Formula  Symmetry  System  expt.  Theory  Remark  Calculated minimum direct band gap [eV]
defect chalcopyrite Al<sub>2</sub>HgTe<sub>4</sub>  -  external pressure of 1 GPa  -  mBJ  -  1.783
orthorhombic GeTe  No. 62  -  -  LDA (VWN)  -  0.679
monoclinic ordered Ge<sub>0.8</sub>Si<sub>0.2</sub>  No. 12  (100) plane strained biaxially by +1.6%  Ge0.8Si0.2 (hexagonal (lonsdaleite, 2H) random alloy, P63/mmc): band gap = 0.57 eV (nanostructure, 4 K, photoluminescence)  GFN1-xTB (tight binding)  -  0.455
monoclinic AlAs<sub>2</sub>In<sub>2</sub>P  No. 8  external pressure of 4 GPa  -  HSE06@PBE  -  1.502
tetragonal AlPS<sub>4</sub>  No. 112  (001) plane strained biaxially by +3%  -  GW (G0W0 from PBE)  -  4.287
hexagonal ordered W<sub>0.5</sub>Mo<sub>0.5</sub>S<sub>2</sub>  No. 187  (0001) plane strained biaxially by -1.5%  unstrained W0.5Mo0.5S2 (alloy, 2H, P63/mmc): smallest direct gap = 1.94 eV (80 K, reflectance spectroscopy)  PBE+D3(BJ)  -  1.729
1T-HfS<sub>2</sub>  -  (0001) plane strained biaxially by +1.5%  -  DFT (r2SCAN)  -  2.064
rhombohedral Al<sub>3</sub>BiO<sub>6</sub>  No. 146  -  -  hybrid DFT (HSE06)  -  4.024
monoclinic Cd<sub>2</sub>MgO<sub>6</sub>Zn<sub>3</sub>  No. 8  (100) plane strained biaxially by +1.2%  -  DFT (LDA)  -  0.432
IInTe  -  2D slab, +1.5% uniaxial strain along the shortest lattice vector  -  HSE06@PBE  -  2.690
BaSrZr2O6  Pmm2  -  -  PBE0@PBE  -  6.151
BrINbO  -  2D slab, +1.5% equibiaxial in-plane strain  -  HSE06@PBE  -  2.039
BiSbTe3  P2/m  +3% uniaxial strain along [010], other dimensions held  -  HSEsol  -  0.381
tetragonal As<sub>2</sub>BGa  No. 115  -  -  revPBE  -  0.564
tetragonal ordered W<sub>0.5</sub>Mo<sub>0.5</sub>O<sub>3</sub>  No. 99  +2% biaxial strain in (001), no Poisson relaxation  -  DFT (PBEsol)  doubtful: the gap is so narrow that the bands may be crossed or inverted  0.100
W2S3Se  -  sheet, +1.5% uniaxial strain along a shortest lattice vector  -  GFN1-xTB (tight binding)  -  2.038
2H-AlAuO<sub>2</sub>  -  -  -  DFT (PBEsol)  -  1.777
monoclinic Ge<sub>2</sub>SSeSn<sub>2</sub>Te<sub>2</sub>  No. 6  +3% biaxial strain in (001), no Poisson relaxation  -  HSEsol  -  1.099
tetragonal BaO<sub>3</sub>Ti  No. 99  at the lattice parameters of PbTiO<sub>3</sub>  unstrained BaO3Ti (P4mm): smallest direct gap = 3.05 eV (298 K, optical absorption)  hybrid DFT (HSE06)  -  4.237
tetragonal AlBiKO<sub>6</sub>Ta  No. 99  -  -  HSE06@PBE  -  4.645
tetragonal F<sub>2</sub>In<sub>2</sub>Mg<sub>3</sub>O<sub>5</sub>  No. 139  -  -  HSE03  -  2.290
rhombohedral BaO<sub>8</sub>P<sub>2</sub>Sr<sub>2</sub>  No. 166  (0001) plane strained biaxially by +4.5%  -  HSE06@PBE  -  6.742
tetragonal BaO<sub>6</sub>SrTi<sub>2</sub>  No. 123  (110) plane strained biaxially by -2%  BaO6SrTi2 (alloy, Pm-3m): smallest direct gap = 3.96 eV (film, optical transmittance)  optB88-vdW  -  1.938
orthorhombic O<sub>9</sub>Pb<sub>3</sub>TiZr<sub>2</sub>  No. 38  external pressure of 2 GPa  -  DFT (PBE)  -  2.907
trigonal ordered In<sub>0.5</sub>Ga<sub>0.5</sub>P  No. 156  -  In0.5Ga0.5P (alloy, F-43m): band gap = 1.9 eV (295 K)  HSE06@PBE  -  1.403
Y2CdP2Br2  R3m  -  -  AM05  -  0.477
vysotskite (PdS)  -  external pressure of 6 GPa  PdS (P42/m) at ambient pressure: band gap = 1.6 eV  HSE03  -  0.902
cubic BiO<sub>3</sub>Sc  No. 221  at the lattice parameters of BiRuO<sub>3</sub>  -  DFT (r2SCAN)  -  1.527
monoclinic ordered AlP<sub>0.5</sub>As<sub>0.5</sub>  No. 8  -  -  LAK  -  2.449
Ta3N5  Cmcm  -3.6% biaxial strain in the (001) plane  -  DFT (LDA)  -  1.401
trigonal C<sub>2</sub>Na<sub>2</sub>Pd  No. 164  external pressure of 5 GPa  C2Na2Pd (P-3m1) at ambient pressure: smallest direct gap = 2.09 eV (powder, diffuse reflectance)  HSE06@PBE  -  1.825
monoclinic Cd<sub>3</sub>O<sub>8</sub>SnZn<sub>4</sub>  No. 8  -  -  hybrid DFT (HSE06)  -  2.060